With BEEF-vdW, we obtain for NaBe4As3 (P4/mmm, No. 123) a lowest optical phonon frequency at Γ (imaginary shown as negative) of -194.8 cm⁻¹.
With MACE-MPA-0 (machine-learned potential), we obtain for MgPbZn2Se4 (I-42m, No. 121) a lowest optical phonon frequency at Γ (imaginary shown as negative) of 36.09 cm⁻¹.
Calculations on CuGa2S4 (P-3m1, No. 164) with r²SCAN+rVV10 yield a lowest optical phonon frequency at Γ (imaginary shown as negative) of 36.80 cm⁻¹.
With MACE-MPA-0 (machine-learned potential), we obtain for RuPt2AgAu4 (R-3m) a lowest optical phonon frequency at Γ (imaginary shown as negative) of 47.53 cm⁻¹.
With PBEsol, we obtain for AgAu5P (P4/mmm, No. 123) a lowest optical phonon frequency at Γ (imaginary shown as negative) of 54.02 cm⁻¹.
Calculations on Ge4SeTe3 (Cm, No. 8) with SG4 yield a lowest optical phonon frequency at Γ (imaginary shown as negative) of 58.69 cm⁻¹.
Calculations on TiTa2NiSi4 (Pmm2) with PET-OMat-S (machine-learned potential) yield a lowest optical phonon frequency at Γ (imaginary shown as negative) of 86.50 cm⁻¹.
With PBEsol, we obtain for MoPd7 (P-6m2, No. 187) a lowest optical phonon frequency at Γ (imaginary shown as negative) of 42.77 cm⁻¹.
With r²SCAN+D3(BJ), we obtain for C7H11NO4 (P21) a lowest optical phonon frequency at Γ (imaginary shown as negative) of 39.00 cm⁻¹.
With r²SCAN, we obtain for Ba2Si3O8 (P21, No. 4) a lowest optical phonon frequency at Γ (imaginary shown as negative) of 51.70 cm⁻¹, an average high-frequency dielectric constant of 2.684 and an orientationally averaged refractive index in the long-wavelength limit of 1.639. When Ba2Si3O8 (P21/c) is measured, the refractive index is 1.62 (powder, at 589 nm, least principal value, immersion).
With PBEsol, we obtain for Cr2Os (Fd-3m) a lowest optical phonon frequency at Γ (imaginary shown as negative) of 144.9 cm⁻¹.
Calculations on Co2WGe2 (I4/mmm, No. 139) with HSE06 yield a lowest optical phonon frequency at Γ (imaginary shown as negative) of 24.94 cm⁻¹.
With PET-MAD-S 1.6 (machine-learned potential), we obtain for Cu2C3S3 (P-1, No. 2) a lowest optical phonon frequency at Γ (imaginary shown as negative) of 44.76 cm⁻¹.
With MACE-MPA-0 (machine-learned potential), we obtain for Ir2AgCuAl6 (P3m1, No. 156) a lowest optical phonon frequency at Γ (imaginary shown as negative) of 64.86 cm⁻¹.
Calculations on Fe5Co4Ni (P4/m, No. 83) with MACE-MPA-0 (machine-learned potential) yield a lowest optical phonon frequency at Γ (imaginary shown as negative) of 123.8 cm⁻¹.
Calculations on MgTaCo2 (Fm-3m, No. 225) with PET-OMat-S (machine-learned potential) yield a lowest optical phonon frequency at Γ (imaginary shown as negative) of 182.9 cm⁻¹.
Calculations on Fe12NiPd3 (Pm-3m, No. 221) with EAM (force field) yield a lowest optical phonon frequency at Γ (imaginary shown as negative) of 98.11 cm⁻¹.
With GFN1-xTB (tight binding), we obtain for Al4P3Bi (I-42m, No. 121) a lowest optical phonon frequency at Γ (imaginary shown as negative) of 66.63 cm⁻¹.
With PBEsol, we obtain for Hf2Rh6C (Fm-3m, No. 225) a lowest optical phonon frequency at Γ (imaginary shown as negative) of 97.73 cm⁻¹.
With SevenNet-0 (machine-learned potential), we obtain for Mn2IrCo2PtAl2 (P-4m2, No. 115) a lowest optical phonon frequency at Γ (imaginary shown as negative) of 53.22 cm⁻¹.
With PBEsol, we obtain for CaCrRh2 (P4/mmm, No. 123) a lowest optical phonon frequency at Γ (imaginary shown as negative) of 123.3 cm⁻¹.
Calculations on CeGaO3 (R-3c, No. 167) with SevenNet-l3i5 (machine-learned potential) yield a lowest optical phonon frequency at Γ (imaginary shown as negative) of -41.90 cm⁻¹.
Calculations on Sc6TeO4 (C2/m) with PBEsol yield a lowest optical phonon frequency at Γ (imaginary shown as negative) of 38.55 cm⁻¹.
Calculations on MnRu2In3 (P4/mmm, No. 123) with r²SCAN yield a lowest optical phonon frequency at Γ (imaginary shown as negative) of 81.32 cm⁻¹.
Calculations on Y2PdAg (Fm-3m, No. 225) with PBEsol yield a lowest optical phonon frequency at Γ (imaginary shown as negative) of 58.21 cm⁻¹.
Calculations on C14H8ClNO2 (P212121, No. 19) (at p = 1.5 GPa) with rVV10 yield a lowest optical phonon frequency at Γ (imaginary shown as negative) of 27.21 cm⁻¹.
With PBEsol, we obtain for Pt5PbGe (P4/mmm) a lowest optical phonon frequency at Γ (imaginary shown as negative) of 58.95 cm⁻¹.
With MACE-MPA-0 (machine-learned potential), we obtain for Ga2AlPAs2 (P3m1, No. 156) a lowest optical phonon frequency at Γ (imaginary shown as negative) of 40.95 cm⁻¹.
With SevenNet-0 (machine-learned potential), we obtain for Ca4Sn3O10 (I4/mmm, No. 139) a lowest optical phonon frequency at Γ (imaginary shown as negative) of -124.1 cm⁻¹.
With rVV10, we obtain for C2N2O6S2 (C2/c, No. 15) (at p = 6 GPa) a lowest optical phonon frequency at Γ (imaginary shown as negative) of 80.63 cm⁻¹.
Calculations on LaPt3B (P4mm) with HSE06 yield a lowest optical phonon frequency at Γ (imaginary shown as negative) of 79.43 cm⁻¹.
With PBEsol, we obtain for ZnSbAs (P3m1, No. 156) a lowest optical phonon frequency at Γ (imaginary shown as negative) of 69.28 cm⁻¹.